First-principles data

Compound & Symmetry & System & Theory & Remark & Result & experiment \\
\hline
Mg$_{2}$TeO$_{5}$ & #15 & neutral magnesium antisite on the tellurium site, 48-atom host supercell, chemical potentials taken from the elemental phases & GGA-PBEsol & - & formation energy 4.16 eV & - \\
BaZnIn$_{3}$ & #107 & neutral indium antisite on the barium site, 25-atom host supercell, chemical potentials taken from the elemental phases & r²SCAN & - & formation energy 2.96 eV & - \\
Zr$_{2}$Zn$_{3}$(100) & #127 & film 6.5 angstroms in thickness & r²SCAN & - & mean density of states in a window of roughly ±0.2 eV centred on E$_{F}$ 0.599 states/eV per atom & - \\
Hf$_{4}$TiC$_{2}$N$_{3}$ & #71 & chlorine-on-carbon substitution, 1 out of 6 & r²SCAN & - & ΔE$_{sub}$ 2.84 eV & - \\
NbRhCuIn(110) & #216 & film 4.4 angstroms in thickness & r²SCAN+rVV10 & - & calculated band gap E$_{g}$ 0.00 eV & - \\
TaTe$_{2}$ & - & ultrathin sheet & HISS & - & calculated gap between the highest occupied and lowest unoccupied levels 0.000 eV & - \\
HfTiNb$_{2}$Ge$_{2}$(100) & #107 & film 5.7 angstroms in thickness & r²SCAN & - & surface energy 2.30 J m-2 & - \\
Zr$_{2}$Ti$_{2}$Se$_{5}$Te$_{3}$ & #1 & neutral titanium vacancy, 36-atom host supercell, chemical potentials taken from the elemental phases & mBEEF & doubtful: it includes the strain energy of another functional's geometry & formation energy 4.83 eV & - \\
ordered In0.2Ga0.2Al0.6As (010) & No. 8 & 6.1 Å film & HSE & - & surface energy 0.76 J m-2 & - \\
InGaS$_{3}$ & #169 & - & MS-PBEl & - & calculated maximum gap around the Fermi energy 2.650 eV; calculated gap between the highest occupied and lowest unoccupied levels 2.650 eV & band gap = 2.73 eV (imaging spectroscopic ellipsometry) \\
Hf2Sn & I4/mcm & (101) surface, 12.9 Å film & HLE17 & - & mean density of states in a window of roughly ±0.2 eV centred on E$_{F}$ 0.578 states/eV per atom & - \\
SnBr$_{2}$(0001) & #176 & film 8.8 angstroms in thickness & HSE12s & - & VBM depth below vacuum 6.89 eV & - \\
K$_{2}$Ca$_{2}$SbBi & #99 & tellurium-on-bismuth substitution, 1 out of 4 & mTASK & - & calculated maximum gap around the Fermi energy 2.389 eV; calculated gap between the highest occupied and lowest unoccupied levels 0.453 eV & - \\
ordered Co$_{3}$Al$_{2.5}$Ga$_{1.5}$ & #6 & - & GGA-PBEsol & - & mean density of states in a window of roughly ±0.4 eV centred on E$_{F}$ 0.712 states/eV per atom; ΔE$_{mix}$ vs. R-3m Co$_{3}$Ga$_{4}$ and R-3m Co$_{3}$Al$_{4}$ -10.67 meV per atom & - \\
Cr$_{6}$InSi & #200 & neutral silicon antisite on the indium site, 32-atom host supercell, chemical potentials taken from the elemental phases & GGA-PBEsol & - & formation energy -2.89 eV & - \\
YScPd$_{4}$Sn$_{2}$(11-20) & #166 & film 9.3 angstroms in thickness & LDA & doubtful: it includes the strain energy of another functional's geometry & surface energy 1.48 J m-2 & - \\